DFT results

According to MACE-MPA-0+D3(BJ) (machine-learned potential), Al3Ga2InAs6 (P3m1) (uniaxial strain ε = +0.8% along [11-20]) has a volume of 23.8 Å³/atom.
At the MACE-MPA-0 (machine-learned potential) level, Ca2NiAu3Ga4 (P-4m2) (+3.6% biaxial strain in the (100) plane) shows an energy relative to the unstrained cell of 10.86 meV/atom and a mean in-plane stress, positive in tension of 2.169 GPa.
According to OFR2, Au5Ag2 (R-3m) has a density of states within about 0.2 eV of the Fermi level of 0.275 states/eV per atom.
According to HSE, Ge2SnCl7F (Cm) has a mean electron mass of 0.70 m_e.
At the PBEsol+D3(BJ) level, CI3F (Pnma) shows a volume of 27.9 Å³/atom.
At the GGA-PBEsol level, ordered GaP0.25As0.75 (Amm2) shows a volume of 22.0 Å³/atom.
At the r²SCAN level, WS3 (Pm-3m) (uniaxial strain ε = +1% along [111]) (remark: doubtful: the k-mesh, or the interpolation on it, may be too coarse) shows a volume of 25.5 Å³/atom.
According to MS-B86bl, Ta2BaSe2S4 (Cm) (P = 1 GPa) has a hole mass (harmonic mean over directions) of 0.497 m_e.
According to r2SCAN+D3(BJ), C20H10N2 (P-1) (P = 3 GPa) has a mean electron mass of 2.12 m_e.
At the PET-OMAD-S (machine-learned potential) level, Cu9In4 (P-43m) (at 2.5 GPa) (remark: without LO-TO splitting) shows a top optical phonon of 238 cm-1.
At the GGA-PBEsol level, VMgSe2 (C2/m) shows an energy of formation of -0.81 eV/atom.
According to GGA-PBEsol, Lu4SrBa2O9 (R32) (P = 10 GPa) has a volume of 14.6 Å³/atom.
According to GGA-PBEsol, MnB4 (Pnnm) (+1% biaxial strain in the (100) plane) has a volume of 7.2 Å³/atom. As measured, unstrained MnB4 (C2/m) has a volume of 7.33 Å³/atom (diffraction).
At the MACE-MPA-0 (machine-learned potential) level, Al6InAs3Sb4 (R3m) shows a bulk modulus of 55 GPa.
At the GGA-PBEsol level, ordered Cd0.5Zn0.5Te (P-4m2) (uniaxial strain ε = +2% along [110]) shows an onset of strong absorption (10 per μm) of 2.157 eV, a reflectance at 589 nm of 33.14 %, a refractive index at 589 nm of 3.664, an extinction coefficient at 589 nm of 0.411, a refractive index at 193 nm of 1.160 and an extinction coefficient at 193 nm of 2.280.
At the PET-OMat-S (machine-learned potential) level, Au2AgCo3Sb6 (R-3) shows an energy of formation of -0.09 eV/atom.
According to r²SCAN, Al2MgO4 spinel (uniaxial strain ε = +0.75% along [111]) (remark: doubtful: the k-mesh, or the interpolation on it, may be too coarse) has an onset of strong absorption (10 per μm) of 6.620 eV.
At the MACE-MPA-0 (machine-learned potential) level, IrMoSi (P-62m) shows a bulk modulus of 285 GPa.
According to PBEsol+DMFT, YFeCd5 (P4/mmm) (-1.6% biaxial strain in the (110) plane) (remark: not the ground state) has a largest lasting moment of a d shell in the paramagnet of 2.163 μB and a largest instantaneous moment of a d shell of 2.390 μB.
According to LDA, Fe2Sr2OSe2F2 (I4/mmm) (opposite spins on successive (101) layers) has a density of states within about 0.2 eV of the Fermi level of 0.831 states/eV per atom and a largest spin moment on one atom of 2.933 μB.
At the HSE level, Ga4AlInN6 (R3) shows a computed smallest direct gap of 3.014 eV.
According to TASK, ordered CdS0.75Se0.25 (Pm) (applied [100]–[001] shear of +3%) has a computed smallest direct gap of 2.385 eV.
According to GW (G₀W₀@r2SCAN), Ga2B3N5 (Cm) (+1.5% (010) biaxial strain) has a computed band gap of 4.05 eV.
According to GGA-PBEsol, Al6Zn6LuY2 (Fmmm) has a bulk modulus of 90 GPa.